We ran PBEsol on Ti2CuAl (Pmmm) and found that its formation energy is -0.24 eV per atom.

When the orthorhombic ordered W₀.₅Mo₀.₅Si₂(110) surface (Cmme) (5.9 Å slab) is calculated with PBEsol, the mean distance to the nearest neighbour is 2.425 Å, the distance between the film's outermost nuclei is 5.353 Å and the shortest distance between two atoms is 2.334 Å.

When the tetragonal TaHfB₂(110) surface (P4/mmm) (4.7 Å slab) is calculated with LDA (remark: doubtful: it includes the strain energy of another functional's geometry), the surface energy is 2.69 J/m².

When SiO2 (Cc) is calculated with PBE, the shortest distance between two atoms is 1.617 Å.

We ran PBEsol on the tetragonal WMgSr₂O₆(100) surface (11.1 Å slab) and found that its ionization potential is 5.47 eV.

When CoNiCu (P3m1) is calculated with PBEsol, the density of states within about 0.2 eV of the Fermi level is 1.041 states/eV per atom, the mean Fermi velocity is 3.123 10⁵ m/s, the spin polarisation near the Fermi level is -67.10 % and the largest spin moment on one atom is 1.688 μB.

When the (10-10) surface of Pb2CGe (P63mc) (10.7 Å film) is calculated with PBE, the mean distance to the nearest neighbour is 2.435 Å, the distance between the film's outermost nuclei is 9.325 Å and the shortest distance between two atoms is 2.195 Å.

We ran PBEsol on a neutral Zn vacancy in ZnSiO3 (Imm2) (30-atom cell) and found that its mean outward shift of the defect site's first shell of neighbours is 0.097 Å and its largest shift of a host atom is 0.195 Å.

We ran PBE on RuCoNi2Ge4 (Pm) and found that its density of states within about 0.4 eV of the Fermi level is 0.428 states/eV per atom.

When NbMoS4 (Cm) is calculated with rVV10, the formation energy is -1.06 eV per atom.

We ran PBEsol on N incorporated on the O sublattice (site 4 of 6) in monoclinic ordered In₀.₅Al₁.₅O₃ (Cm) (16.7% N doping) and found that its lattice constant a is 12.64 Å, its lattice constant b is 3.015 Å, its lattice constant c is 5.823 Å, its mean distance from the doped site to its 4 nearest neighbours is 2.066 Å and its change in volume per atom is 2.109 %.

When an isolated sheet of gamma-GaSe (2L) is calculated with r2SCAN+D3(BJ), the ionization potential is 5.76 eV. In experiments on GaSe (phase not stated), the ionisation energy is 5.4 eV.

We ran PBEsol on coloradoite (HgTe) and found that its formation energy is -0.15 eV per atom. In the lab, it shows a formation enthalpy of -7.6 kcal/mol (298 K).

When tetragonal InAgSe₂ is calculated with PBEsol, the formation energy is -0.37 eV per atom. Experimentally, InAgSe2 (I-42d) has a formation enthalpy of -241.8 kJ/mol, or -0.6265 eV/atom.

When 3C-SiC (F-43m) is calculated with PET-OMAD-S (machine-learned potential), the volume is 10.3 Å³ per atom. Experimentally, SiC (F-43m) has a volume of 10.35 Å³/atom (diffraction).

We ran LDA on the rhombohedral NiCoSi₄(112̄0) surface (R3̄m) (7.5 Å slab) and found that its mean distance to the nearest neighbour is 2.278 Å, its distance between the film's outermost nuclei is 5.687 Å and its shortest distance between two atoms is 2.246 Å.